Calculated properties

crystal & symmetry & case & method & remark & result & expt. \\
\hline
Ba2H3NO6 & P-62m & ε = +2% along [0001], all other strain components zero & HSE06@PBE & - & calculated direct gap Eg,dir 4.560 eV & - \\
Ru2Sr3O7 & I4/mmm & uniaxially strained by -3% along [110] & DFT-PBEsol & - & calculated band gap 0.00 eV & - \\
CaB6 & Pm-3m & - & MACE-MPA-0 (machine-learned potential) & - & B0 149 GPa & bulk modulus = 170 GPa (powder, synchrotron XRD in a diamond anvil cell at room temperature) \\
Na2SO4-V & - & +3% biaxial strain in (001), no Poisson relaxation & DFT-PBEsol & - & energy relative to the unstrained structure 5.881 meV/atom; mean biaxial stress (tension positive) 2.332 GPa & - \\
TaLuO4 & P-4m2 & - & DFT-PBE & - & harmonic average of the effective mass of holes over crystal directions 1.523 mₑ & - \\
ZnCd4SeS4 & Cm & ε = +2.4% along [010], all other strain components zero & Stillinger-Weber (force field) & - & energy relative to the unstrained structure 5.076 meV/atom; uniaxial normal stress (compression negative) 2.751 GPa & - \\
TiZrBa2O6 & Fm-3m & - & SCAN & - & electron band mass 0.66 mₑ & - \\
ScGe2SbTe5 & P3m1 & under an applied pressure of 4 GPa & DFT-HSE06 & doubtful: the step to a band edge, which was taken from another method's bands, may not hold here & calculated band gap 0.37 eV & - \\